DFT results

PBEsol predicts that NaLiH4O2BrI in Pm, monoclinic has a volume of 15 Å³/atom. r²SCAN gives WVC2 in P31m, trigonal a volume of 10 Å³/atom. PET-OMat-S+D3(BJ) (machine-learned potential) gives InAl2As3 in Imm2, orthorhombic (at 1 GPa) a volume of 24 Å³/atom. r²SCAN predicts that BaCa3Zn2 in P4mm, tetragonal has a volume of 33 Å³/atom. PBEsol gives MgAl4As4Se in R3m a volume of 23 Å³/atom. vdW-DF3-opt1 predicts that NaIr2 in Fd-3m, cubic has a volume of 17 Å³/atom. GFN1-xTB (tight binding) gives Sn3SiGe4 in Pm, monoclinic a volume of 27 Å³/atom. MS-B86bl predicts that Ti2TaBi in P4/mmm, tetragonal has a volume of 19 Å³/atom. HSE06 predicts that MgSr2Sb2 in P-3m1, trigonal has a volume of 35 Å³/atom. rev-vdW-DF2 predicts that Al2ZrTi in P4mm, tetragonal has a volume of 18 Å³/atom. r²SCAN+rVV10 predicts that SnIn4Te7 in P-3m1, trigonal has a volume of 31 Å³/atom. MS-PBEl gives SrRhCoP2 in I-4m2, tetragonal a volume of 18 Å³/atom. r²SCAN predicts that MgCuAl in Imma has a volume of 16 Å³/atom. mBEEF predicts that Mg2SeTe in R3m, rhombohedral has a volume of 30 Å³/atom. PBEsol gives CuPtF6 in R-3, rhombohedral a volume of 12 Å³/atom. As measured, CuPtF6 (P-1) has a volume of 12.28 Å³/atom (diffraction). PET-OMat-S (machine-learned potential) gives Sr2Ga2O5 in C2/m, monoclinic a volume of 14 Å³/atom. r²SCAN+D3(BJ)-ATM+SOC gives Fr4SeS5 in Cm, monoclinic a volume of 36 Å³/atom. r²SCAN+D3(BJ) predicts that NiO2 in P63mc (+0.75% biaxial strain in the (0001) plane) has a volume of 10 Å³/atom. HISS predicts that HfZrAu2 in Pmmm has a volume of 19 Å³/atom. HSE06+D3(BJ) gives In3AsS2Se4 in Cm, monoclinic a volume of 23 Å³/atom. TM predicts that BeZn3Te4 in P-43m, cubic (biaxial ε_∥ = -3%, (001) plane) has a volume of 25 Å³/atom. PET-OMat-S (machine-learned potential) predicts that ScNiAs in F-43m, cubic (biaxial ε_∥ = -0.5%, (001) plane) has a volume of 16 Å³/atom. HSE06 gives CdHgBe4S6 in P3m1, trigonal a volume of 18 Å³/atom. r²SCAN predicts that IrPtCu6 in P4/mmm, tetragonal has a volume of 12 Å³/atom. PBEsol gives LaCa4Mg in P4/mmm, tetragonal a volume of 36 Å³/atom. BEEF-vdW gives InScB2Sb4 in I-42m a volume of 25 Å³/atom. PBEsol predicts that Ba3In2O6 in I4/mmm, tetragonal has a volume of 17 Å³/atom. As measured, Ba3In2O6 (I4/mmm) has a volume of 17.33 Å³/atom (diffraction). HSE06 predicts that BaPbNb2O6 in Fm-3m, cubic (at 7.5 GPa) has a volume of 13 Å³/atom. PET-OMAD-S (machine-learned potential) predicts that Sr2LuWO6 in C2/m, monoclinic has a volume of 14 Å³/atom. vdW-DF3-opt1 predicts that I-Cu2WS4 has a volume of 20 Å³/atom. HSE12s predicts that Ti5VAl2C4 in P3m1, trigonal has a volume of 12 Å³/atom. r²SCAN predicts that Hg4Se3S in Amm2, orthorhombic has a volume of 30 Å³/atom.